First-principles data

formula & symmetry & system & measured & functional & remark & result \\
\hline
tetragonal MgCr$_{2}$Pd$_{9}$ & I4/mmm, #139 & - & - & DFT (r2SCAN) & not the ground state & V/N 15 Å³ per atom \\
tetragonal Co$_{3}$Pt$_{4}$Cu & P4/mmm, #123 & - & - & DFT (r2SCAN) & - & net magnetization 0.9 Bohr magnetons per atom \\
monoclinic FeCo$_{6}$Pt$_{7}$ & C2/m, #12 & +3% biaxial strain in the (001) plane & - & DFT (PBEsol) & - & mean density of states in a window of roughly ±0.4 eV centred on E$_{F}$ 1.134 states/eV per atom; spin polarization near the Fermi level -57.04 %; max. atomic spin moment m$_{s}$ 2.976 μB; E(ε) − E(0) 25.58 meV/atom; average in-plane stress (tensile positive) 10.01 GPa \\
kesterite ZnCu2GeS4 & I-4, tetragonal & - & - & DFT (r2SCAN) & - & median photon energy of the optical transitions 5.058 eV \\
AlB2-type TiB2 & P6/mmm & +3.6% uniaxial strain along [11-20] & unstrained TiB2 (P6/mmm): volume 8.55 Å³/atom (diffraction) & DFT (PBEsol) & - & V/N 9 Å³ per atom \\
rhombohedral Co$_{2}$PtAl$_{4}$ & R$\bar{3}$m, #166 & - & - & EAM (force field) & - & C11 149.5 GPa; C12 97.72 GPa; C13 60.60 GPa; C33 99.51 GPa; C44 2.59 GPa \\
monoclinic Ti$_{6}$NbAl$_{5}$ & P2/m, #10 & - & - & DFT (PBEsol) & - & mean density of states in a window of roughly ±0.4 eV centred on E$_{F}$ 0.837 states/eV per atom \\
hexagonal Ta$_{2}$N & P$\bar{3}$1m, #162 & +1.5% biaxial strain in the (0001) plane & - & DFT (r2SCAN) & - & (0001) out-of-plane strain -1.166 % \\
C49 ZrSi$_{2}$ & - & - & a = 3.698, b = 14.761, c = 3.665 Å (X-ray powder diffraction, on the paper's own axes), density 4880 kg/m³ (orthorhombic) & DFT (r2SCAN) & - & lattice constant a 3.688 angstrom; b 14.86 angstrom; unit-cell edge length c 3.666 angstrom; mass density 4.870 g/cc; ⟨d$_{NN}$⟩ 2.571 angstrom \\
hexagonal PtCu$_{15}$ & P$\bar{6}$m2, #187 & - & - & DFT (PBEsol) & - & calculated electronic band gap 0.0 eV \\
TiSn2Pt2Se10 & P3m1 & +1.2% uniaxial strain along [1-100] & - & r2SCAN+rVV10 & - & V/N 24 Å³ per atom \\
trigonal Ca$_{3}$Cu$_{2}$Hg$_{2}$P$_{4}$ & P$\bar{3}$m1, #164 & - & - & DFT (PBEsol) & without LO-TO splitting & highest phonon wavenumber at q = 0 (without LO–TO splitting) 265 1/cm \\
Mn5Ga & Cmmm & - & - & DFT (PBEsol) & - & frequency of the lowest Γ-point optical mode (negative values denote imaginary frequencies) 180.5 1/cm \\
monoclinic MgPb$_{2}$SnTe$_{3}$S & Pm, #6 & - & - & DFT (r2SCAN) & - & V/N 31 Å³ per atom \\
tetragonal CaInAlSe$_{4}$ & I$\bar{4}$, #82 & +2% biaxial strain in the (100) plane & - & OFR2 & - & calculated min. direct gap 2.558 eV \\
Nb10W & C2/m & - & - & DFT (PBEsol) & - & compression modulus 193 GPa \\
PuBr$_{3}$ & - & 2D sheet & - & DFT (PBEsol) & - & max. atomic spin moment m$_{s}$ 4.768 μB \\
NbMo2Pt2Si6 & Cm & - & - & r2SCAN+SOC & doubtful: it includes the strain energy of another functional's geometry & ΔH$_{f}$ -0.3 eV/atom \\
rhombohedral Ti$_{2}$CoAl$_{2}$ & R3m, #160 & - & - & EAM (force field) & - & Hill-averaged shear modulus G$_{H}$ 32.99 GPa; Hill Young's modulus E$_{H}$ 88.21 GPa; C11 156.5 GPa; C12 76.24 GPa; C13 54.32 GPa; C33 135.2 GPa \\
orthorhombic AuS$_{2}$Cl & C222$_{1}$, #20 & - & - & SCAN+rVV10 & - & ΔH$_{f}$ -0.3 eV/atom \\
orthorhombic Th$_{4}$N$_{2}$As$_{2}$SO & C222, #21 & - & - & LAK & - & ΔH$_{f}$ -2.0 eV/atom \\
monoclinic YIn$_{4}$ & P2$_{1}$/m, #11 & - & - & DFT (r2SCAN) & - & frequency of the lowest Γ-point optical mode (negative values denote imaginary frequencies) 20.86 1/cm \\
cubic ScInBr$_{6}$ & Fm$\bar{3}$m, #225 & - & - & hybrid DFT (HSE06) & - & mass density 3.533 g/cc; ⟨d$_{NN}$⟩ 2.646 angstrom; lattice constant a 10.63 angstrom; mean In-site bond distance (CN = 6) 2.674 angstrom \\
tetragonal Li$_{2}$YSbS$_{4}$ & I$\bar{4}$m2, #119 & - & - & DFT (r2SCAN) & - & ΔH$_{f}$ -1.4 eV/atom \\
trigonal ZrNbGaC & P3m1, #156 & P3m1 order with 33% unlike pairs & - & hybrid DFT (HSE06) & doubtful: it includes the strain energy of another functional's geometry & ΔH$_{f}$ -0.8 eV/atom \\
cubic MnPd$_{2}$Sn & Fm$\bar{3}$m, #225 & - & ordered moment 4.23 μB (for Mn, magnetic and neutron diffraction study) & optB86b-vdW+SOC & - & mean density of states in a window of roughly ±0.2 eV centred on E$_{F}$ 0.485 states/eV per atom; max. atomic spin moment m$_{s}$ 3.850 μB; maximum absolute m$_{orb}$ over all atomic sites 0.014 μB \\
tetragonal K$_{2}$CaH$_{4}$ & I4/mmm, #139 & - & - & DFT (PBEsol) & - & frequency of the lowest Γ-point optical mode (negative values denote imaginary frequencies) 75.15 1/cm \\
Cs2NaScCl6 double perovskite & Fm-3m & +2% biaxial strain in the (001) plane & - & DD-r2SCANH & - & calculated electronic band gap 7.7 eV \\
monoclinic CsAl$_{5}$S$_{8}$ & C2/m, #12 & - & - & DFT (r2SCAN) & - & mass density 3.208 g/cc; ⟨d$_{NN}$⟩ 2.428 angstrom; lattice constant a 17.89 angstrom; b 3.552 angstrom; unit-cell edge length c 8.825 angstrom; angle between the a and c axes of the conventional cell 104.5 deg \\
monoclinic BiInSb$_{2}$Te$_{6}$ & C2, #5 & Imm2 order with 42% unlike pairs & - & DFT (PBEsol) & - & mean density of states in a window of roughly ±0.4 eV centred on E$_{F}$ 0.448 states/eV per atom; energy relative to the Imm2 ordering with 67% unlike pairs -2.876 meV/atom \\
tetragonal InTaNi$_{2}$ & P4/mmm, #123 & - & - & DFT (PBEsol) & without LO-TO splitting & highest phonon wavenumber at q = 0 (without LO–TO splitting) 212 1/cm \\
rhombohedral CdMn$_{3}$Se$_{2}$Te$_{2}$ & R3m, #160 & at 1.5 GPa & - & DFT (LDA) & not the ground state & mean density of states in a window of roughly ±0.2 eV centred on E$_{F}$ 0.389 states/eV per atom; spin polarization near the Fermi level -67.67 %; max. atomic spin moment m$_{s}$ 4.723 μB \\